Computed values

Calculations on V4Mo3Fe (space group No. 123) with r²SCAN (remark: doubtful) yield a density of states within about 0.2 eV of the Fermi level of 0.579 states/eV per atom, a spin polarisation near the Fermi level of 11.08 % and a largest spin moment on one atom of 2.407 μB.
Calculations on NaAg3HfS4 (space group P-42m) with MS0 (remark: doubtful: it includes the strain energy of another functional's geometry) yield an energy relative to the P-43m order of 141.9 meV/atom.
With r²SCAN, we obtain for ZnAl2SnN4 (space group Pm) (+2% biaxial strain in the (001) plane) an energy relative to the unstrained cell of 10.24 meV/atom and a mean in-plane stress, positive in tension of 6.932 GPa.
Calculations on CuHSe (space group No. 40) with PET-OMAD-S (machine-learned potential) yield a bulk modulus of 47 GPa.
Calculations on C20H14N4 (space group No. 2) (at 6 GPa) with GW (G0W0@r2SCAN) yield a calculated band gap of 3.16 eV.
With r2SCAN-L, we obtain for GaAl2S3 (space group C2/m) a calculated band gap of 2.13 eV.
Calculations on Al5PtPd2 (space group No. 139) with PBEsol yield a lowest optical phonon at the zone centre (negative if imaginary) of 60.46 cm⁻¹.
With HSE06, we obtain for In2HfBr2I4 (space group No. 12) (-3% biaxial strain in the (100) plane) (remark: doubtful) a mean electron mass of 0.98 electron masses.
Calculations on Nb3Ru5Ir4 (space group Pmmm) with HSE06 yield an energy of formation of -0.50 eV per atom.
Calculations on NiPt (space group No. 38) (+0.5% uniaxial strain along [001]) with MS2 yield a net moment of 0.66 μB per atom. When unstrained Ni0.5Pt0.5 (alloy, Fm-3m) is measured, the saturation moment per atom is 0.22 μB (average moment per atom).
Calculations on KLaSn2O6 (space group No. 121) (-2% biaxial strain in the (001) plane) with r²SCAN yield a calculated smallest direct gap of 2.716 eV.
Calculations on C32H26N2O4 (space group No. 2) with DSH yield a calculated band gap of 1.93 eV.
Calculations on C4H5I3O3 (space group No. 2) (at 6 GPa) with rVV10 (remark: doubtful) yield a hole mass (harmonic mean over directions) of 1.598 m_e.
With r²SCAN, we obtain for an isolated sheet of PbI2 (-0.5% biaxial strain in its plane) a hole mass (harmonic mean over directions) of 1.237 m_e, an energy relative to the unstrained cell of 0.217 meV/atom and a mean in-plane stress, positive in tension of -0.100 N/m.
With HSE06, we obtain for Zr2Sn (space group No. 194) (on the lattice of Ti2Sn) an elastic constant C44 of 88.85 GPa, a Poisson's ratio (Hill average) of 0.301, a longitudinal speed of sound in a polycrystal of 6.455 km/s, a transverse speed of sound in a polycrystal of 3.441 km/s and an elastic Debye temperature of 437.3 K.
With SCAN, we obtain for 6H-ZnS a mean electron mass of 0.19 electron masses. As measured, ZnS (phase not stated) has an electron mass of 0.28 m_e (300 K).